First-principles data

## In3P2As (Pmn21)
PET-MAD-S 1.6 (machine-learned potential) results
bulk modulus B0: 62 GPa

## Ruddlesden-Popper Sr₂HfO₄, at 4 GPa
PBE results
bulk modulus B0: 141 GPa

## Sn2ZrHfO6 (R3m)
MACE-MPA-0 (machine-learned potential) results
bulk modulus B0: 116 GPa

## K2ClF (P4/mmm)
PET-MAD-S 1.6 (machine-learned potential) results
bulk modulus B0: 24 GPa

## ordered CuTa₀.₅Nb₀.₅O₃ (No. 148)
MACE-MPA-0 (machine-learned potential) results
bulk modulus B0: 199 GPa

## bismuth telluride (No. 166)
PBE+D3(BJ) results
bulk modulus B0: 38 GPa
experiment: bulk modulus 37.4 GPa (at room temperature)

## CdSnPBi (R3m)
PET-OMAD-S (machine-learned potential) results
bulk modulus B0: 40 GPa

## W3Nb2 (I4/mmm)
PET-OMAD-S (machine-learned potential) results
bulk modulus B0: 228 GPa